Calculated properties

Formula & Functional & Polycrystalline shear modulus in the Voigt-Reuss-Hill approximation [GPa] & Young's modulus (Voigt–Reuss–Hill average) [GPa] & Elastic tensor component C11 [GPa] & Elastic tensor component C12 [GPa] & Elastic tensor component C44 [GPa] & experiment \\
\hline
cubic CaTiO3 & rigid-ion Morse (force field) & 105.1 & 263.4 & 290.4 & 121.8 & 121.7 & CaTiO3 (Pnma): shear modulus 106 GPa (ultrasonic interferometry) \\